Measurements on Ga2Ru (Fddd) find a formation enthalpy of -123 kJ/mol (powder, high-temperature direct synthesis calorimetry). r2SCAN+SOC gives Ga<sub>2</sub>Ru (#123) a formation energy from the elements of -0.3 eV/atom.
MS-B86bl predicts that NiCuCo<sub>10</sub> (#8) (remark: doubtful: it includes the strain energy of another functional's geometry) has a formation energy from the elements of 0.0 eV/atom.
rMS-RPBEl predicts that PtSrS<sub>2</sub>O (#63) (remark: doubtful: it includes the strain energy of another functional's geometry) has a formation energy from the elements of -0.9 eV/atom.
PET-OMat-S (machine-learned potential) predicts that Co7Al2 (P-3m1) has a formation energy from the elements of -0.2 eV/atom.
r2SCAN meta-GGA gives CrRh6Au (P4/mmm) a formation energy from the elements of 0.0 eV/atom.
BLYP predicts that Y3NiAl3Ge2 (P-62m) (remark: doubtful: it includes the strain energy of another functional's geometry) has a formation energy from the elements of -0.7 eV/atom.
PET-OMat-S (machine-learned potential) gives B<sub>2</sub>NP (#156) (remark: doubtful: it includes the strain energy of another functional's geometry) a formation energy from the elements of 0.1 eV/atom.
AM05 predicts that Pb<sub>2</sub>HfCaO<sub>6</sub> (#216) has a formation energy from the elements of -1.9 eV/atom.
r2SCAN meta-GGA gives Cu2InBS4 (I-4) a formation energy from the elements of -0.5 eV/atom.
MS0 predicts that Zr<sub>2</sub>I<sub>4</sub>BrCl (#6) (remark: doubtful: it includes the strain energy of another functional's geometry) has a formation energy from the elements of -1.3 eV/atom.
MS-PBEl gives WSbS<sub>5</sub> (#15) (remark: doubtful: it includes the strain energy of another functional's geometry) a formation energy from the elements of 0.0 eV/atom.
HSE06 hybrid DFT predicts that TiMnPd6 (P4/mmm) (remark: doubtful: it includes the strain energy of another functional's geometry) has a formation energy from the elements of -0.7 eV/atom.
MACE-MPA-0 (machine-learned potential) predicts that Zn<sub>4</sub>Li<sub>3</sub>Mn (#123) has a formation energy from the elements of -0.1 eV/atom.
HSE06 hybrid DFT predicts that ZnCu<sub>2</sub>GeS<sub>4</sub> (#1) has a formation energy from the elements of -0.6 eV/atom.
DFT-LDA gives NbHfO₄ (I4̄m2, #119) (remark: doubtful: it includes the strain energy of another functional's geometry) a formation energy from the elements of -3.4 eV/atom.
SevenNet-l3i5 (machine-learned potential) gives Cu<sub>4</sub>Co<sub>8</sub>Nb<sub>3</sub>Hf (#221) a formation energy from the elements of -0.1 eV/atom.
SevenNet-0 (machine-learned potential) predicts that HgPbSTe (R3m) has a formation energy from the elements of -0.2 eV/atom.
HSE06 hybrid DFT gives RuLaBa<sub>2</sub>O<sub>6</sub> (#2) a formation energy from the elements of -2.5 eV/atom.
MS2 gives Mg<sub>4</sub>KAs<sub>3</sub> (#166) a formation energy from the elements of -0.7 eV/atom.
DFT-LDA predicts that Cs<sub>2</sub>GeBr<sub>4</sub> (#139) (remark: doubtful: it includes the strain energy of another functional's geometry) has a formation energy from the elements of -1.6 eV/atom.
DFT (PBEsol) gives RhTlS<sub>2</sub> (#160) a formation energy from the elements of -0.5 eV/atom.
DFT (PBEsol) predicts that MgSnPbSe<sub>3</sub> (#107) has a formation energy from the elements of -0.7 eV/atom.
DFT-LDA predicts that ScGa<sub>2</sub>In<sub>5</sub>N<sub>8</sub> (#156) (remark: doubtful: it includes the strain energy of another functional's geometry) has a formation energy from the elements of -0.7 eV/atom.
r2SCAN meta-GGA predicts that InCdLa (#186) has a formation energy from the elements of -0.6 eV/atom.